Computed values

[PBEsol+SOC] LaPd2Ge2 in I4/mmm, (100) surface, 4.4 Å film: DOS near EF (about ±0.2 eV) = 0.844 states/eV per atom
[HSE06@PBE] Mg3SeTe2 in P63mc, no. 186: calculated smallest direct gap = 2.635 eV
[r²SCAN] sodium bismuth fluoride in R-3m, no. 166: unit-cell parameter a = 4.063 Å, c = 18.66 Å, D_calc = 5.751 g/cc, average nearest-neighbor distance = 2.338 Å, smallest interatomic separation = 2.229 Å
[BLYP] vacancy-ordered double perovskite cesium hexabromoplatinate(1 1 0) surface in Fm-3m, no. 225, film thickness 3.8 Å: CBM depth below vacuum = 4.19 eV
[PET-OMAD-S+D3(BJ) (machine-learned potential)] MoW2S3Se3 in Cm, no. 8: lowest optical phonon frequency at Γ (imaginary shown as negative) = 93.88 cm⁻¹
[PET-MAD-S 1.6 (machine-learned potential)] CuMgPI in Pmm2, no. 25: shear modulus (VRH average) = 13.15 GPa, E_VRH = 35.46 GPa, VRH Poisson's ratio = 0.349
[PBE] GaMg6Sb in Pmm2, no. 25, Vac_Sb^{0}, 32-atom supercell, elemental reference states (remark: doubtful: it includes the strain energy of another functional's geometry): E_f = 1.16 eV
[r²SCAN] Nb4CN in P21/m, no. 11: DOS near EF (about ±0.4 eV) = 0.411 states/eV per atom
[PET-OMat-S (machine-learned potential)] SnSi2CGe2 in Cm, no. 8: cell volume per atom = 19.6 Å³ per atom
[PBEsol+D3(BJ)] Sn3SSe3Te2, As_Se (site 3 of 3) in a sheet, 16.7% As-doped (remark: doubtful: the k-mesh, or the interpolation on it, may be too coarse): WF = 5.56 eV
[vdW-DF2] Ba2HF3 in R3m, S substituting for F (site 3 of 3), 1 in 12: calculated widest band gap in the vicinity of the Fermi level = 3.835 eV, calculated ε(lowest unoccupied) − ε(highest occupied) = 0.000 eV
[PBEsol] Y2CSe(11-20) surface in R-3m, no. 166, film thickness 3.7 Å: CBM depth below vacuum = 2.25 eV
[LDA] alpha-GeSe in Pnma, sheet, 2 layers: CBM depth below vacuum = 3.80 eV [experimental value: GeSe (Pnma): electron affinity = 4.27 eV (ionisation energy less the band gap)]
[PBE] K3BrI2 in P-3m1, no. 164: heat of formation = -1.67 eV per atom
[PBE] Cu2Co(1 0 0) surface in C2/m, no. 12, film thickness 12.2 Å (remark: doubtful: it includes the strain energy of another functional's geometry): E_surf = 1.80 J/m^2
[LDA] Al2PAs in Pmn21, (100) surface, 7.9 Å film: CBM depth below vacuum = 4.58 eV
[MEAM (force field)] Ni3CoFe2(1 0 0) surface in C2, no. 5, film thickness 6.1 Å: E_surf = 1.89 J/m^2
[revPBE+D3(BJ)] Cu2InGaO4 in P-3m1, (11-20) surface, 8.0 Å film: calculated bandgap energy = 0.18 eV
[PET-MAD-S 1.6 (machine-learned potential)] Mg2SnSiN4 in I-4: cell volume per atom = 12.2 Å³ per atom
[r²SCAN] Al2InB3N6 in Cm, no. 8 (remark: doubtful: it includes the strain energy of another functional's geometry): energy relative to the composition-weighted average of InAl5N6 and InB5N6 in their Cm forms = 250.4 meV/atom
[PW91] calcium diantimonide(0 1 0) surface in P21/m, no. 11, film thickness 6.4 Å: DOS near EF (about ±0.2 eV) = 0.847 states/eV per atom
[PBEsol] MoW2Nb2S10, Se_S (site 4 of 5) in a sheet, 1-in-20 replacement (remark: doubtful): WF = 5.79 eV
[PBEsol] Ge2HfSiN4O2 in P1, no. 1: harmonic mean of the directional hole effective masses = 4.308 m0
[PBE] SnGe5 in P3m1, no. 156, Vac_Ge^{0} (site 5 of 5), 24-atom host supercell, Ge-rich regime: E_f = 1.36 eV
[PBEsol] tantalum arsenide(1 0 0) surface in I41md, no. 109, film thickness 6.9 Å: WF = 4.84 eV
[r²SCAN] anti-rutile dititanium nitride(0 0 1) surface, film thickness 6.0 Å (remark: doubtful: it includes the strain energy of another functional's geometry): E_surf = 2.90 J/m^2
[revPBE] Pt6NiPdSi8 in Cm (remark: doubtful: it includes the strain energy of another functional's geometry): energy relative to the composition-weighted average of Pt3NiSi4 and Pt3PdSi4 in their Pm forms = 2.620 meV/atom
[r2SCAN+rVV10] MoW3Se4Te4 in Pm, no. 6, W_Te^{0} (site 4 of 4), 24-atom supercell: average outward relaxation of the first-neighbor shell around the defect = -0.022 Å, largest host-atom relaxation distance = 0.411 Å
[PBE] Cd8Rb2AsP5 in P2/m, no. 10: heat of formation = -0.21 eV per atom
[PBEsol] Ga2Y in P6/mmm, no. 191: DOS near EF (about ±0.4 eV) = 0.467 states/eV per atom
[PBEsol] ScMg in C2/m, no. 12: cell volume per atom = 23.1 Å³ per atom
[PBEsol] ZrHfN2 in P4/mmm, no. 123, C_N (next to 2 Hf and 4 Zr), 1-in-16 replacement: substitution energy = 1.64 eV